We ran r2SCAN on monoclinic GaO4Sb in C2/m, no. 12 and found that its average electron effective mass is 0.25 mₑ.
When BaMnO3 in P-3m1 is calculated with SevenNet-0 (machine-learned potential) (remark: not the ground state), the c44 is 25.46 GPa, the isotropic Poisson ratio (VRH) is 0.377, the longitudinal sound velocity vl (polycrystalline) is 4.865 km s⁻¹, the aggregate shear-wave velocity VS is 2.163 km s⁻¹ and the elastic-constant Debye temperature TD is 305.8 K. Measurements on BaMnO3 (15R hexagonal perovskite, R-3m) find a Debye temperature of 358 K (ceramic, calorimetric, relaxation calorimetry).
We ran PBEsol on cubic F6In2MnZn in Fm-3m, no. 225 and found that its average electron effective mass is 0.42 mₑ.
We ran r2SCAN on tetragonal AlFe2Nb in P4/mmm, no. 123 (remark: without LO-TO splitting) and found that its highest-frequency Γ mode without LO–TO splitting is 400 cm^-1.
We ran HSE06+D3 on monoclinic C3H9ClSi in P21/m, no. 11 ([001]–[010] shear strain: +1.8%) and found that its ⟨dNN⟩ is 1.218 angstrom, its min. H–1NN distance is 1.090 angstrom and its largest H–ligand distance in the first coordination shell is 1.093 angstrom.
We ran PBEsol on HfRh6Sn in P4/mmm and found that its atomic volume is 14.8 Å³/atom.
We ran BEEF-vdW on Ba3Ni2O5 in Cmmm and found that its density of states N(E) averaged over approximately EF ± 0.2 eV is 0.518 states/eV per atom, its degree of spin polarisation around EF is -58.41 % and its highest spin magnetic moment among all atomic sites is 0.343 μB.
We ran PBEsol on tetragonal Mn4Ta5W in P4/mmm, no. 123 (under an applied pressure of 3 GPa) and found that its atomic volume is 14.3 Å³/atom.
When ZnMoF6 in I4/mmm is calculated with TASK, the density of states N(E) averaged over approximately EF ± 0.4 eV is 0.517 states/eV per atom, the degree of spin polarisation around EF is 100 % and the highest spin magnetic moment among all atomic sites is 1.872 μB.
We ran r²SCAN-L on cubic In4ScY3 in Im-3m, no. 229 and found that its computed E_gap is 0.00 eV.
We ran r²SCAN+rVV10 on monoclinic Al2BaO6Zr in P21/c, no. 14 (under an applied pressure of 5 GPa) and found that its average electron effective mass is 0.90 mₑ.
When rhombohedral HgS7Zn6 in R3m, no. 160 is calculated with HSE06, the computed Eg^dir is 2.007 eV and the 50th-percentile optical transition energy is 7.222 eV.
When rhombohedral Al7As6P in R3m, no. 160 (+2% (0001) biaxial strain, out-of-plane dimension fixed) is calculated with PET-MAD-S 1.6 (machine-learned potential), the energy relative to the unstrained structure is 9.656 meV atom⁻¹ and the average in-plane stress (σxx + σyy)/2 (tensile > 0) is 3.253 GPa.
When trigonal Ge2SbScTe5 in P3m1, no. 156 (+2% (0001) biaxial strain, out-of-plane dimension fixed) is calculated with evGW0@PBEsol, the computed Eg^dir is 0.779 eV.
We ran r²SCAN+rVV10 on COS in R3m (at 4.5 GPa) and found that its computed Eg^dir is 4.515 eV.
When TiCoRhSi in Cmmm (+1% biaxial strain in the (001) plane) is calculated with r2SCAN, the atomic volume is 12.8 Å³/atom.
When 2H-MoTe2 in P63/mmc (+1.5% biaxial strain in the (11-20) plane) is calculated with HISS, the computed E_gap is 1.28 eV. Experimentally, unstrained MoTe2 (P63/mmc) has a band gap of 1.0 eV (indirect, bulk).
We ran MACE-MPA-0 (machine-learned potential) on monoclinic C4CrNb2Ti in C2/m, no. 12 and found that its K0 is 285 GPa.
We ran r2SCAN on orthorhombic CuO2Sr in Cmcm, no. 63 and found that its density of states N(E) averaged over approximately EF ± 0.2 eV is 0.169 states/eV per atom.
When orthorhombic O4TiV in Pmn21, no. 31 is calculated with r2SCAN, the atomic volume is 11.0 Å³/atom.
When A15 NiV3 is calculated with SG4, the computed E_gap is 0.00 eV. When it is measured, the band gap is 0 eV (A15, a metal, no gap).
When ZrW2O8 in P-3m1 is calculated with r²SCAN0, the computed Eg^dir is 6.179 eV. When ZrW2O8 (P213) is measured, the optical gap is 4.0 eV (at an unstated temperature).
We ran PBEsol on cubic Cr4GaMo in F-43m, no. 216 and found that its atomic volume is 12.4 Å³/atom.
We ran PBEsol on PtAg7 in Fm-3m and found that its heat of formation is -0.01 eV atom⁻¹.
When tetragonal PdTi4 in I4/mmm, no. 139 is calculated with MACE-MPA-0 (machine-learned potential), the atomic volume is 16.5 Å³/atom.
When orthorhombic Ca2GeSb2 in Cmc21, no. 36 is calculated with PET-OMat-S (machine-learned potential), the Voigt–Reuss–Hill shear modulus is 15.45 GPa, the polycrystalline Young's modulus (Hill) is 40.67 GPa, the isotropic Poisson ratio (VRH) is 0.316, the longitudinal sound velocity vl (polycrystalline) is 3.593 km s⁻¹, the aggregate shear-wave velocity VS is 1.864 km s⁻¹ and the elastic-constant Debye temperature TD is 200.8 K.
We ran PBEsol on orthorhombic CGe2Sn7 in Imm2, no. 44 and found that its heat of formation is 0.39 eV atom⁻¹.
When tetragonal RhY3Zn2 in P4/mmm, no. 123 is calculated with PBEsol+DMFT, the largest persistent d-electron local moment in the paramagnet is 0.059 μB, the largest unscreened (instantaneous) d-shell local moment is 1.195 μB and the quasiparticle mass enhancement is 1.021.
When monoclinic Pb3S4Sn in C2/c, no. 15 (-1.5% strain along [001], no Poisson relaxation) is calculated with HSE03, the computed E_gap is 0.22 eV.
We ran r2SCAN on orthorhombic CoGe3Ni3Zr2 in Amm2, no. 38 (-1% biaxial strain parallel to (001)) and found that its largest Ni–ligand distance in the first coordination shell is 2.915 angstrom and its out-of-plane strain normal to (001) is 0.759 %.
When trigonal Cd6S2SeTe3 in P3m1, no. 156 (-0.8% biaxial strain parallel to (10-10)) is calculated with PBEsol, the atomic volume is 29.4 Å³/atom.
We ran vdW-DF3-opt1 on cubic AsCs2F6Na in Fm-3m, no. 225 and found that its K0 is 42 GPa.